Computed values

Within PBEsol on HSE06 bands + SOC, B3As2Sb [I-4m2] (+2% biaxial strain in the (001) plane) is found to have a direction-averaged μ$_{e}$ at room temperature of 1473 cm²/Vs, an electron mobility (strain-plane average, 300 K) of 2076 cm²/Vs, an electron mobility perpendicular to the strained plane at room temperature of 265.5 cm²/Vs, a hole mobility at room temperature averaged over x, y and z of 3940 cm²/Vs, a hole mobility at room temperature averaged over directions in the strained plane of 3834 cm²/Vs and a mobility of holes along the normal to the strained plane at room temperature of 4152 cm²/Vs.

Within PBEsol on HSE06 bands + SOC, GaS [R3m] (biaxially strained by +3% in the (0001) plane) is found to have a direction-averaged μ$_{e}$ at room temperature of 457.4 cm²/Vs, an electron mobility (strain-plane average, 300 K) of 474.8 cm²/Vs, an electron mobility perpendicular to the strained plane at room temperature of 422.7 cm²/Vs, a hole mobility at room temperature averaged over x, y and z of 81.60 cm²/Vs, a hole mobility at room temperature averaged over directions in the strained plane of 31.66 cm²/Vs and a mobility of holes along the normal to the strained plane at room temperature of 181.5 cm²/Vs. Measurements on unstrained GaS (P63/mmc) find an electron mobility of 12 cm²/(V s) (Hall mobility) and a hole mobility of 80 cm²/(V s) (295 K).

Y$_{2}$SSe$_{2}$ [Immm] was studied in PBEsol on HSE06 bands + SOC, where its direction-averaged μ$_{e}$ at room temperature equals 55.42 cm²/Vs, its electron mobility (strain-plane average, 300 K) equals 39.92 cm²/Vs, its electron mobility perpendicular to the strained plane at room temperature equals 86.40 cm²/Vs, its hole mobility at room temperature averaged over x, y and z equals 60.60 cm²/Vs, its hole mobility at room temperature averaged over directions in the strained plane equals 44.49 cm²/Vs and its mobility of holes along the normal to the strained plane at room temperature equals 92.83 cm²/Vs.

Within PBEsol on HSE06 bands + SOC, ordered Sc$_{0.75}$In$_{0.25}$N [Pm$\bar{3}$m] (uniaxially strained by -1% along [111]) is found to have a direction-averaged μ$_{e}$ at room temperature of 341.6 cm²/Vs, a μ$_{e}$ along the stress axis at room temperature of 351.5 cm²/Vs, an average μ$_{e}$ perpendicular to the stress direction at room temperature of 336.6 cm²/Vs, a hole mobility at room temperature averaged over x, y and z of 223.1 cm²/Vs, a μ$_{p}$ (∥ stress, 300 K) of 217.2 cm²/Vs and an average hole mobility perpendicular to the stress at room temperature of 226.1 cm²/Vs.

Within PBEsol on HSE06 bands + SOC, Al$_{4}$NP$_{2}$As [P$\bar{4}$m2] is found to have a direction-averaged μ$_{e}$ at room temperature of 923.3 cm²/Vs, a μ$_{n}$ (⊥ c, T = 300 K) of 897.8 cm²/Vs, an electron mobility along the c axis at room temperature of 974.3 cm²/Vs, a hole mobility at room temperature averaged over x, y and z of 62.12 cm²/Vs, a μ$_{h}$ in the basal plane at room temperature of 81.54 cm²/Vs and a 300 K hole mobility along the crystallographic c axis of 23.27 cm²/Vs.

Within PBEsol on HSE06 bands + SOC, Al$_{2}$BP$_{3}$ [I$\bar{4}$m2] is found to have a direction-averaged μ$_{e}$ at room temperature of 510.1 cm²/Vs, a μ$_{n}$ (⊥ c, T = 300 K) of 687.1 cm²/Vs, an electron mobility along the c axis at room temperature of 156.3 cm²/Vs, a hole mobility at room temperature averaged over x, y and z of 314.6 cm²/Vs, a μ$_{h}$ in the basal plane at room temperature of 323.9 cm²/Vs and a 300 K hole mobility along the crystallographic c axis of 295.9 cm²/Vs.

wurtzite BP [P6$_{3}$mc] (uniaxially strained by +1.6% along [11$\bar{2}$0]) was studied in PBEsol on HSE06 bands + SOC (remark: doubtful), where its direction-averaged μ$_{e}$ at room temperature equals 914.4 cm²/Vs, its μ$_{e}$ along the stress axis at room temperature equals 2109 cm²/Vs, its average μ$_{e}$ perpendicular to the stress direction at room temperature equals 317.3 cm²/Vs, its hole mobility at room temperature averaged over x, y and z equals 3801 cm²/Vs, its μ$_{p}$ (∥ stress, 300 K) equals 2586 cm²/Vs and its average hole mobility perpendicular to the stress at room temperature equals 4408 cm²/Vs. Experimentally, unstrained BP (adamantine, F-43m) has a hole mobility of 500 cm²/(V s) (300 K, Hall mobility). Experimentally, unstrained BP (zincblende, F-43m) has an electron mobility of 40 cm²/(V s) (300 K, approximate).

zinc-blende AlP (biaxially strained by -1.6% in the (111) plane) was studied in PBEsol on HSE06 bands + SOC, where its direction-averaged μ$_{e}$ at room temperature equals 576.6 cm²/Vs, its electron mobility (strain-plane average, 300 K) equals 531.1 cm²/Vs, its electron mobility perpendicular to the strained plane at room temperature equals 667.4 cm²/Vs, its hole mobility at room temperature averaged over x, y and z equals 147.1 cm²/Vs, its hole mobility at room temperature averaged over directions in the strained plane equals 193.2 cm²/Vs and its mobility of holes along the normal to the strained plane at room temperature equals 54.66 cm²/Vs. Experiment gives unstrained AlP (zincblende, F-43m) an electron mobility of 80 cm²/(V s) (300 K, high-purity).